Compound, Space group, Case, Functional, Remark, V/N [Å³ per atom], experiment
rhombohedral YH2Cl, R-3m, -, r2SCAN+rVV10, -, 14.4, -
hexagonal ordered WSe0.5S1.5, P-6m2, -, r2SCAN+rVV10, -, 18.7, -
tetragonal CaWO4, -, -, r2SCAN, -, 13.0, volume = 13.03 Å³/atom (diffraction)
La0.25Sc0.75VO4, I41/amd, random alloy, r2SCAN, -, 12.6, -
BaNb0.75Sn0.25O3, Pm-3m, randomly mixed alloy, r2SCAN, -, 13.9, -
β-NbH, -, -, r2SCAN, -, 10.4, -
Ag2BeGeSe4, I-4, -, r2SCAN, -, 23.0, -
Mg(Al0.75Rh0.25)2O4, Fd-3m, randomly mixed alloy, r2SCAN, -, 9.8, -
(Sb0.75In0.25)2S3, Pnma, randomly mixed alloy, r2SCAN+rVV10, "The cell didn't keep the structure that is given, since its atoms moved up to 1.0 Å from their sites, the atoms of one kind of site moved 0.91 Å together and it was strained by 12%, so its values are those of a distorted form", 24.5, -
ε-InSe, -, -, r2SCAN+rVV10, -, 29.4, -
W0.25Cr0.75, Im-3m, random alloy, r2SCAN, -, 13.6, -
rhombohedral BaCaSbI, R-3m, -, r2SCAN+rVV10, -, 42.3, -
Sn0.381Ge0.619O2, P4_2/mnm, randomly mixed alloy, r2SCAN, -, 10.3, -
Ti3Al0.25In0.75C, Pm-3m, random alloy, r2SCAN, -, 15.0, -
Bi2Te2Se0.733S0.267, R-3m, randomly mixed alloy, r2SCAN+rVV10, -, 32.7, -
X1-La2SiO5, -, -, r2SCAN, -, 14.7, -